First-principles data

We ran r²SCAN on NbRh5Ge (space group P4/mmm) and found that its Drude plasma energy ħΩ_p is 4.76 eV, its Fermi velocity v_F (rms) is 4.93 ×10⁵ m/s, its product of resistivity and mean free path is 11.7 ×10⁻¹⁶ Ω m², its lowest Drude plasma frequency is 4.59 eV, its largest principal plasma frequency is 5.06 eV and its product of bulk resistivity and mean free path (ρ_0λ) along the optimal axis is 10.2 ×10⁻¹⁶ Ω m².

We ran r²SCAN on MgCdO2 (space group R-3m) and found that its density-of-states mass of conduction electrons is 0.26 m_e, its effective density of states for electrons at T = 300 K is 3.3e+18 per cm³, its CB1–CB2 separation is 4.69 eV, its effective mass (holes) is 1.3 m_e, its hole density-of-states effective mass is 11 m_e and its N_V (300 K) is 8.7e+20 per cm³.

We ran r²SCAN on Sc₃Rh₂IrSn₃ (space group P6̄2m) (remark: metallic, and in good metals electrons carry most of the heat) and found that its K/G is 2.99, its longitudinal sound velocity v_L is 4.66 km s⁻¹, its shear-wave speed c_s is 2.24 km s⁻¹, its Debye sound velocity v_D is 2.52 km s⁻¹, its θ_Debye is 281 K and its glass limit of κ_lat is 0.72 W/(m K).

When Bi₂O₂ICl (space group P4mm) is calculated with HSE06, the calculated E_g (direct) is 2.88 eV, the calculated band gap with SOC is 1.89 eV and the calculated SOC-corrected minimum direct gap is 2.17 eV. Experimentally, Bi2O2ICl (alloy, P4/nmm) has a band gap of 1.86 eV (optical absorption edge).

We ran r²SCAN on LaAgAu (space group Immm) and found that its σ_abs/V for a small spherical nanoparticle in water at λ = 400–700 nm is 36 μm²/μm³ and its σ_abs/V for a small spherical nanoparticle in water at λ = 700–1350 nm is 4.0 μm²/μm³.

When ScCu₉Sn₂ (space group R3̄m) is calculated with r²SCAN, the ε_1 at 633 nm is -12 and the imaginary permittivity ε″ at 633 nm is 19.

We ran r2SCAN+U on Bi₂CuIrO₈ (space group Cmmm) and found that its V_zz(Bi) is 20.9 ×10²¹ V/m², its asymmetry parameter of the electric field gradient at Bi is 0.86, its absolute value of the nuclear quadrupole coupling constant of bismuth is 214 MHz, its max. NQR freq. (Bi) is 33.4 MHz, its V_zz(Cu) is 17.2 ×10²¹ V/m² and its asymmetry parameter of the electric field gradient at Cu is 0.55.

When Na₂CdMnBr₆ (space group R3) is calculated with r2SCAN+U+rVV10, the largest sphere-integrated spin magnetic moment is 4.55 μB.